## tetragonal V3Ru2 (P4/mmm, no. 123)
HSE06 hybrid DFT results
calculated band-gap energy: 0.00 eV

## orthorhombic Ag3PTe4 (Pmn2_1, no. 31), (100)-oriented surface, d_slab = 13.0 Å
HSE06 hybrid DFT results
calculated band-gap energy: 1.27 eV

## Ru2RhNi2Al5 (P4mm), (110) surface, 8.4 Å film
r2SCAN meta-GGA results
calculated band-gap energy: 0.00 eV

## monoclinic LiTlZnSe2 (C2/m, no. 12)
HSE12+SOC results
calculated band-gap energy: 2.24 eV

## Ti2Al3 (I4/mmm), (100) surface, 5.6 Å film
DFT (PBEsol) results
calculated band-gap energy: 0.00 eV

## orthorhombic SnSi3C (Imm2, no. 44), (010)-oriented surface, d_slab = 3.8 Å
HSE06 hybrid DFT results
calculated band-gap energy: 0.00 eV

## monoclinic Cu2SiSe3 (Cc, no. 9), (010)-oriented surface, d_slab = 17.4 Å
HSE06 hybrid DFT results
calculated band-gap energy: 1.18 eV

## tetragonal LaCr2P2 (I4/mmm, no. 139), (101)-oriented surface, d_slab = 7.1 Å
HSE03 results
calculated band-gap energy: 0.00 eV

## trigonal ordered GaTe0.5Se0.5 (P3m1, no. 156), 2D form, number of layers: 1
PBEsol+D3(BJ) results
calculated band-gap energy: 1.28 eV
lab value: GaTe0.5Se0.5 (alloy, monoclinic, C2/m): band gap = 1.8 eV (nanostructure, photoluminescence)

## tetragonal ScPd4Au3 (I4/mmm, no. 139), (100)-oriented surface, d_slab = 6.1 Å
HSE06 hybrid DFT results
calculated band-gap energy: 0.00 eV

## monoclinic CsLiPbSe2 (C2/m, no. 12), (110)-oriented surface, d_slab = 8.6 Å
r²SCAN+rVV10 results
calculated band-gap energy: 2.29 eV

## tetragonal CeAgAs2 (P4/nmm, no. 129), (100)-oriented surface, d_slab = 4.0 Å
DFT (PBEsol) results
calculated band-gap energy: 0.00 eV

## Nb6WRh (I4/mmm)
DFT (PBEsol) results
calculated band-gap energy: 0.00 eV

## strontium fluorotitanate, (110) thin film, ~9 Å thick, indexed on the ordered crystal's axes, outermost F replaced by Cl
HSE06 hybrid DFT results
calculated band-gap energy: 1.82 eV

## tetragonal Ag2GaBS4 (I-4, no. 82), (100)-oriented surface, d_slab = 5.5 Å
DFT (PBEsol) results
calculated band-gap energy: 1.33 eV

## BaSrV4Mo2O16 (C2/m)
PBEsol+DMFT results
calculated band-gap energy: 0.00 eV

## trigonal CaMg2PBi (P3m1, no. 156), (11-20)-oriented surface, d_slab = 4.5 Å
r²SCAN+D4 results
calculated band-gap energy: 1.64 eV

## monoclinic Ba3La3AsP2Se3 (Cm, no. 8)
HSE06 hybrid DFT results
calculated band-gap energy: 1.39 eV

## Pd3AuSn6 (R-3m), (11-20) surface, 6.6 Å film
HSE06 hybrid DFT results
calculated band-gap energy: 0.00 eV

## monoclinic FeBi2SnO6 (P2_1/c, no. 14)
HSE12s results
calculated band-gap energy: 3.53 eV

## orthorhombic Y2PdAuAl4 (Amm2, no. 38)
DFT (PBEsol) results
calculated band-gap energy: 0.00 eV

## Fe (Fm-3m), (111) surface, 5.9 Å film
HSE06 hybrid DFT results
calculated band-gap energy: 0.00 eV
lab value: bulk Fe (Im-3m): band gap = 0 eV (a metal, no gap)

## orthorhombic ScIrAl2 (Cmcm, no. 63), (001)-oriented surface, d_slab = 14.0 Å
r²SCAN+SOC results
calculated band-gap energy: 0.00 eV

## orthorhombic SrMg2O3 (Immm, no. 71)
HISS+SOC results
calculated band-gap energy: 5.97 eV